compound  space group  case  method  remark  result  measured
TiNb2TaC4  Pmm2  -  PBEsol  -  lowest q = 0 optical phonon frequency ν_opt (minus sign if imaginary) 129.8 1/cm; dimensionless electron–phonon coupling λ_el-ph 0.642; electronic mean free path at T = 300 K 4.918 nm  -
Bi2CaMg2  P-3m1  -  PBEsol  -  lowest q = 0 optical phonon frequency ν_opt (minus sign if imaginary) 57.73 1/cm; average lattice thermal conductivity at 300 K 4.064 W/m·K; lattice contribution to the thermal conductivity normal to the c axis at 300 K 3.971 W/m·K; lattice thermal conductivity in the c direction at 300 K 4.249 W/m·K; direction-averaged lattice contribution to the thermal conductivity at 300 K with every element isotopically pure 4.083 W/m·K  thermal conductivity = 2.91 W/(m K) (polycrystal, 295 K, less the electrons' part, measured total less Wiedemann-Franz electronic part)
PSb3Y4  Cmmm  in the unit cell of Sc4PSb3  PET-OMat-S (machine-learned potential)  -  lowest q = 0 optical phonon frequency ν_opt (minus sign if imaginary) 70.83 1/cm  -
AgCl6Na2Rh  R3  -  PET-OMat-S+D3(BJ) (machine-learned potential)  doubtful: it relaxed to a cell whose proportions differ from the given one's by over 8%  lowest q = 0 optical phonon frequency ν_opt (minus sign if imaginary) 42.82 1/cm  -
Co2NbTa3W6  Immm  -  r2SCAN  -  lowest q = 0 optical phonon frequency ν_opt (minus sign if imaginary) 117.5 1/cm  -
GdScO2  R-3m  at 12 GPa  r2SCAN  -  lowest q = 0 optical phonon frequency ν_opt (minus sign if imaginary) 129.9 1/cm  -
AsSr4  Pm-3m  -  PBEsol  -  lowest q = 0 optical phonon frequency ν_opt (minus sign if imaginary) 46.07 1/cm  -
Fr4P2Zn  R-3m  -  r2SCAN  -  lowest q = 0 optical phonon frequency ν_opt (minus sign if imaginary) 27.48 1/cm  -